crystal  space group  case  method  remark  result  experimental value
BaB$_2$O$_4$  Pbcn, orthorhombic  -  r2SCAN  -  mean atomic volume 14 Å3/atom  BaB2O4 (R3c): volume = 13.88 Å³/atom (223 K, diffraction)
Mo$_2$W$_{10}$Sc$_5$Li$_2$Na  P4mm, tetragonal  -  r2SCAN  -  crystal density 9.85 g/cc; E$_{coh}$ 5.71 eV per atom; DOS(E$_F$) 0.583 per eV per atom  -
(1-22)-oriented Cu$_4$LaBa$_3$OSe$_4$F$_3$ surface  P-1, triclinic  -  r2SCAN  -  r2SCAN E$_{ads}$(H$_2$, molecular) -0.12 eV  -
Ga$_4$Co$_3$La  P4/mmm, tetragonal  -  r2SCAN  -  formation energy -0.2 eV per atom  -
monoclinic GaTe  C2/m, monoclinic  -  r2SCAN  -  formation energy -0.4 eV per atom  formation enthalpy = -78 kJ/mol (298 K, calorimetry)
GaInO$_3$  Pnma, orthorhombic  -  r2SCAN  -  formation energy -2.0 eV per atom  -
Mg$_3$TeSe$_2$  Cc, monoclinic  -  r2SCAN+rVV10  -  calculated smallest direct gap 2.97 eV  -
AlInF$_4$  Pnma, orthorhombic  -  r2SCAN  -  crystal density 4.44 g/cc; decomposition energy (negative if stable) 15 meV atom⁻¹; E$_{coh}$ 4.76 eV per atom  -
Pt4Te7  P3m1  -  r2SCAN+rVV10  -  crystal density 9.37 g/cc; E$_{coh}$ 4.12 eV per atom; DOS(E$_F$) 0.397 per eV per atom  -
Tc$_2$Y$_2$O$_7$  Fd-3m, cubic  -  HSE06  -  calculated bandgap energy 2.9 eV  -
PrHSe  P63/mmc  -  HSE06  4f levels left out  calculated smallest direct gap 2.70 eV  -
Th$_2$N$_2$ClF  R-3m, rhombohedral  -  r2SCAN+rVV10  -  formation energy -2.8 eV per atom  -
VTaO$_4$  I-4m2, tetragonal  -  HSE06  -  formation energy -2.9 eV per atom  -
Ga$_3$FeZn$_8$O$_9$N$_3$  P1, triclinic  -  r2SCAN  -  mean atomic volume 12 Å3/atom  -
olivine-type Mg$_2$SiS$_4$  -  -  r2SCAN+rVV10  -  formation energy -1.3 eV per atom  -
TiNbN2  R-3m  -  r2SCAN  -  crystal density 6.94 g/cc; decomposition energy (negative if stable) 99 meV atom⁻¹; E$_{coh}$ 6.71 eV per atom; DOS(E$_F$) 0.41 per eV per atom  -
Chevrel-phase PuMo6Se8  R-3  -  r2SCAN  the magnetic order is undecided  net magnetic moment μ 0.0 μB per atom  -
(01-11)-oriented BiTe$_2$ surface  P-3m1, trigonal  -  rev-vdW-DF2  -  surface energy γ 0.3 J/m^2  -
SnSr$_3$Se$_2$S$_2$  Cm, monoclinic  -  G0W0 with spin-orbit coupling  -  calculated bandgap energy 1.8 eV  -
MoPb$_2$Te$_2$F$_{26}$  P-1, triclinic  -  r2SCAN+rVV10  -  formation energy -2.3 eV per atom  -
(01-12)-oriented α-Ta$_2$C surface  -  -  r2SCAN  -  surface energy γ 3.1 J/m^2  -
Zr2TiSi  P42/n  (111) surface  r2SCAN  -  WF 3.6 eV  -
(010)-oriented In$_3$Ni surface  Cm, monoclinic  no spin  RPBE  -  surface energy γ 0.6 J/m^2  -
Ga$_2$SrO$_4$  Pnma, orthorhombic  -  r2SCAN  -  net magnetic moment μ 0.0 μB per atom  -